Within DFT-PBEsol, Bi2PbTiO6 (space group Pmm2) (remark: doubtful) is found to have a hole mass (harmonic mean over directions) of 1.093 m_e.

ordered W0.75Mo0.25 (space group P2/m) (uniaxial strain ∥ [100]: +0.75%) was studied in DFT-PBE, where its density of states within about 0.2 eV of the Fermi level equals 0.490 states/eV per atom.

Measurements on unstrained Nb1 P1 (non-centrosymmetric body-centred tetragonal (NbAs type), I41md) find a highest zone-centre phonon of 389.2 cm⁻¹ (single crystal, 300 K, polarized micro-Raman). Within PET-OMat-S (machine-learned potential), Nb1 P1 (space group I41md) ((001) plane strained biaxially by +2.25%) (remark: without LO-TO splitting) is found to have a highest zone-center phonon of 357 cm-1.

cuprostibite (Cu2Sb) was studied in PW91, where its density of states within about 0.2 eV of the Fermi level equals 0.319 states/eV per atom.

Experiment gives unstrained Ag1 In2 (I4/mcm) a volume of 22.17 Å³/atom (diffraction). Within DFT (LDA), Ag1 In2 (space group R3m) (uniaxial strain ∥ [11-20]: +1.5%) (remark: doubtful: the cells may differ in a second way, such as a distortion that only some of them made, so their differences needn't come from the stated change) is found to have a volume of 21.7 Å³/atom.

Within DFT-PBEsol, Si2 Sn1 (space group I4/mmm) ((110) plane strained biaxially by -1.5%) is found to have a density of states within about 0.2 eV of the Fermi level of 0.454 states/eV per atom, a mean Fermi velocity of 12.86 10⁵ m/s and a mean in-plane stress, positive in tension of -2.660 GPa.

ordered Hf0.5Zr0.25Ti0.25O2 (space group C2/m) ((001) plane strained biaxially by -0.75%) was studied in PET-OMAD-S+D3(BJ) (machine-learned potential), where its volume equals 11.7 Å³/atom.

hexagonal YAlO3 (space group P63/mmc) was studied in DFT-r2SCAN, where its calculated band gap equals 4.37 eV.